Calculated properties

DFT (PBE) gives Nd3Ni2Si3 (space group Cmcm, no. 63) a lattice constant a of 4.120 Å, a lattice constant b of 10.98 Å and a lattice constant c of 14.26 Å.

DFT (PBEsol) predicts that HfTiW2Mo2 (space group Imm2, no. 44) has a volume of 17.2 Å³ per atom.

PBEsol+D3 predicts that C15 CaAl2 (space group Fd-3m) has a volume of 20.5 Å³ per atom. Experimentally, CaAl2 (Fd-3m) has a volume of 21.49 Å³/atom (diffraction).

WC predicts that Nb6PtPd (space group P4/mmm, no. 123) (on the lattice of V6PtPd) has a density of states within about 0.2 eV of the Fermi level of 0.797 states/eV per atom.

DFT (PBEsol) predicts that Cs2AgBiBr6 (space group I4/mmm, no. 139) has a lattice constant a of 7.922 Å, a lattice constant c of 11.18 Å, a density of 5.028 g/cm³ and a mean distance to the nearest neighbour of 3.004 Å.

r2SCAN meta-GGA gives GeSiO4 (space group P2, no. 3) (-1.5% uniaxial strain along [001]) a lattice constant a of 5.541 Å, a lattice constant b of 4.969 Å, a lattice constant c of 8.463 Å, a density of 3.521 g/cm³, a mean distance to the nearest neighbour of 1.651 Å and a shortest distance from O to its first shell of neighbours of 1.616 Å.

DFT (PBEsol) gives TiO2 (space group P3221, no. 154) (-0.8% uniaxial strain along [1-100]) a volume of 19.7 Å³ per atom. Experiment gives unstrained TiO2 (P42/mnm) a volume of 10.38 Å³/atom (diffraction).

HSE06 hybrid DFT predicts that TiZrS4 (space group P3m1, no. 156) (-1.5% uniaxial strain along [11-20]) has a calculated smallest direct gap of 1.173 eV.

PET-OMat-S (machine-learned potential) gives CdZn2Se3 (space group P63mc) a volume of 25.7 Å³ per atom.

GFN1-xTB (tight binding) gives hcp Rh (-0.5% uniaxial strain along [0001]) a volume of 14.4 Å³ per atom. Experiment gives unstrained Rh (Fm-3m) a volume of 13.75 Å³/atom (diffraction).

DFT (PBEsol) predicts that RbCuH2O2 (space group C2, no. 5) has a mean electron mass of 0.78 electron masses.

DFT (PBE) predicts that PtFe5 (space group Cmmm, no. 65) has a net moment of 2.31 μB per atom.

r2SCAN+rVV10 gives CaFeSi2O6 (space group C2/c, no. 15) a largest spin moment on one atom of 3.681 μB.

DFT (PBEsol) predicts that AgInSn (space group P3m1, no. 156) has a density of states within about 0.2 eV of the Fermi level of 0.426 states/eV per atom and a mean Fermi velocity of 9.746 10⁵ m/s.

DFT (PBE) predicts that In4GaAs2Sb3 (space group I-4m2, no. 119) has a volume of 32.3 Å³ per atom.

AM05 predicts that Mn3NiN (space group P-4m2, no. 115) has a density of states within about 0.4 eV of the Fermi level of 0.964 states/eV per atom and a largest spin moment on one atom of 2.272 μB.

DFT (PBEsol) gives RuCo (space group R-3m, no. 166) (remark: not the ground state) a density of 11.16 g/cm³, a mean distance to the nearest neighbour of 2.545 Å, a lattice constant a of 2.581 Å, a lattice constant c of 12.38 Å and a mean distance from the Co site to its 12 nearest neighbours of 2.563 Å.

DFT (PBEsol) predicts that TaNb2MoCo8 (space group R3m) (+1% biaxial strain in the (0001) plane) has a density of states within about 0.4 eV of the Fermi level of 1.506 states/eV per atom, a spin polarisation near the Fermi level of -3.65 %, a largest spin moment on one atom of 0.275 μB, an energy relative to the unstrained cell of 3.565 meV/atom and a mean in-plane stress, positive in tension of 5.061 GPa.

MACE-MPA-0+D3(BJ) (machine-learned potential) predicts that MoSSe (space group P-6m2, no. 187) (+2% biaxial strain in the (0001) plane) (remark: without LO-TO splitting) has a top optical phonon of 451 cm⁻¹. Experimentally, MoSSe (Janus 2H-type monolayer, P3m1) has a highest zone-centre phonon of 441 cm⁻¹ (monolayer, 298 K, Raman).

DFT (PBE) predicts that Ba3SrTaNbS9 (space group P3m1, no. 156) (remark: doubtful: it includes the strain energy of another functional's geometry) has an energy of formation of -1.53 eV per atom.

DFT (PBE) gives NaY2Zn8In (space group Pmm2) a lattice constant a of 4.489 Å, a lattice constant b of 6.686 Å, a lattice constant c of 7.771 Å, a density of 5.971 g/cm³, a mean distance to the nearest neighbour of 2.741 Å and a shortest distance from Zn to its first shell of neighbours of 2.578 Å.

PET-OMAD-S (machine-learned potential) gives NbNiSi (space group F-43m, no. 216) (at 1.5 GPa) a volume of 14.6 Å³ per atom.

PET-MAD-S 1.6+D3(BJ) (machine-learned potential) predicts that Tl3AlGa2S3Se3 (space group Cm, no. 8) has a lowest optical phonon at the zone centre (negative if imaginary) of 38.39 cm⁻¹.

HSE06@PBE predicts that Se2S (space group C2, no. 5) (-3% biaxial strain in the (001) plane) has a calculated smallest direct gap of 1.334 eV.